Simulation summary

Within PBEsol, Cs$_{2}$InCl$_{5}$ in P4/mmm, No. 123 is found to have a mean electron mass of 0.62 m_e.

Within PBEsol, ZrMnRhGe in F$\bar{4}$3m, No. 216 is found to have an energy of formation of -0.50 eV/atom.

rock-salt InP was studied in HSE06, where its volume equals 20.6 Å³/atom. Experimentally, InP (F-43m) has a volume of 25.41 Å³/atom (diffraction).

Within HSE06+D3, CH$_{4}$N$_{2}$Se in P4/nmm, No. 129 (P = 1 GPa) is found to have a volume of 11.6 Å³/atom.

Within r2SCAN, KGdTe$_{4}$ in P4/nbm, No. 125 is found to have a largest spin moment on one atom of 7.095 μB.

InBiSSe$_{2}$ in P3m1, No. 156 was studied in optB88-vdW, where its hole mass (harmonic mean over directions) equals 0.511 m_e.

SnMgSeTe in P6$_{3}$mc, No. 186 was studied in rev-vdW-DF2, where its volume equals 31.4 Å³/atom.

Sr$_{2}$AsCl in R$\bar{3}$m, No. 166 was studied in HISS, where its elastic Debye temperature equals 230.5 K.

HgIn$_{4}$Sb$_{4}$Se in R3m, No. 160 ([11$\bar{2}$0] axis strained uniaxially by +1.6%) was studied in r2SCAN, where its volume equals 34.5 Å³/atom.

CdSnTe$_{2}$ in P4/mmm, No. 123 (using the PbSnTe$_{2}$ cell parameters) was studied in HSE06, where its calculated band gap equals 0.00 eV.

ordered RbMg$_{0.5}$Cd$_{0.5}$F$_{3}$ in Fm$\bar{3}$m, No. 225 was studied in r²SCANh, where its calculated smallest direct gap equals 6.935 eV.

Within r2SCAN, C10H6S2 in P-1 (at 0.5 GPa) is found to have a calculated smallest direct gap of 2.675 eV.